Computed values

formula	symmetry	system	theory	remark	theoretical band gap E_g [eV]	experiment
Al2 Cd1 S4	R-3m, no. 166	-	evGW0@r2SCAN	-	2.9	Al2 Cd1 S4 (I-4): band gap = 3.94 eV (single crystal, 85 K, transmittance and reflectance)
Sc4ZrZn	P4/mmm	-	HSE06 hybrid DFT	-	0.0	-
ZrSb2O6F2	P-3m1	-	rVV10	-	1.8	-
Cl4 Pb1	I-42m, no. 121	6 GPa	HLE16	-	1.7	-
Cs1 Ir1 O2	P-3m1, no. 164	-	RS-DDH	-	2.5	-
Si3 Sn1	Cmcm, no. 63	-2.25% biaxial strain in (100), no Poisson relaxation	DFT (PBEsol)	-	0.0	-
Ga4Br3Cl	Cm	-	rVV10	doubtful: the gap is so narrow that the bands may be crossed or inverted	0.1	-
baddeleyite-type TiO2	-	sheared by +4.5% between the [100] and [010] axes	mBEEF	-	2.8	unstrained TiO2 (anatase, I41/amd): band gap = 3.2 eV (bulk value)
chalcopyrite CuGaSe2	I-42d	-	HLE16	-	1.2	band gap = 1.68 eV (chalcopyrite, 300 K)
Ag1 Au2 Mo1	P4/mmm, no. 123	-	MS-B86bl	-	0.0	-
Br5 Ga1 K4	I4, no. 79	-	HSE06 hybrid DFT	-	4.3	-
Ir1 Ru1 W2	I4/mmm, no. 139	-	HSE06 hybrid DFT	-	0.0	-
As6 In8 P1 Sb1	R3m, no. 160	-	TASK	-	0.0	-
C1 Cs2 N2	C2/m, no. 12	-	rVV10	-	2.5	-
Mg1 Si1 Te4 Tl2	I-42m, no. 121	+1.5% [100] uniaxial strain	AM05	-	0.6	-
Pb2AuI7	P-1	-	HSE06 hybrid DFT	-	1.5	-
Al1 Co3 Mn2	Cmmm, no. 65	-	PBEsol+DMFT	-	0.0	-
SrHfO3	Cmcm	-1.5% biaxial strain in the (010) plane	r2SCAN+D3(BJ)	-	4.7	unstrained SrHfO3 (cubic perovskite, Pm-3m): band gap = 6.1 eV
Ga3Al2P2Bi3	R3m	on the lattice of Ga3Al2P2Sb3	HSE06 hybrid DFT	-	0.0	-
Mg1 S1 Se1 Te2 Tl2	P1, no. 1	-	HSE06 hybrid DFT	-	1.0	-
Cl4 In2 Se1	I4/mmm, no. 139	-	HSE06 hybrid DFT	-	2.6	-
2H-WTe2	-	under biaxial strain of +2.4% in the (0001) plane	mBJ	-	0.7	WTe2 (1T', 6-layer polytype): band gap = 0.06 eV (quantum spin Hall monolayer on bilayer graphene/6H-SiC, ARPES)
Al3 N4 Sc1	Amm2, no. 38	2 GPa	DD-PBE0	-	4.3	-
F6 In2 Th1	P-62m, no. 189	-	r2SCAN meta-GGA	-	2.5	-
Ga2 Te3	I4_1md, no. 109	+1.5% biaxial strain in (001), no Poisson relaxation	HSE06 hybrid DFT	-	1.8	unstrained Ga2 Te3 (defect zincblende, F-43m): band gap = 1.35 eV
Ba1 O2 S4 Sr5	Cm, no. 8	-	HSE06 hybrid DFT	-	3.4	-
Se4 Ti1 Zr1	P2/m, no. 10	under biaxial strain of +1.5% in the (100) plane	HSE06+D3(BJ)	doubtful	0.2	-
Hg8 S3 Se1 Te4	P3m1, no. 156	-	DFT-LDA	-	0.0	-
Au3As	Pm-3m	-	r2SCAN+D3(BJ)	-	0.6	-
Ba2 S1 Se1	R-3m, no. 166	constrained to the Pb2SSe lattice	HISS+SOC	-	2.5	-
Al1 Cl6 Os1	R-3m, no. 166	constrained to the OsTlCl6 lattice	HSE12	-	0.7	-
Ge1 Mg4 Se5	I4/m, no. 87	under biaxial strain of +1.5% in the (001) plane	HSE06 hybrid DFT	-	1.5	-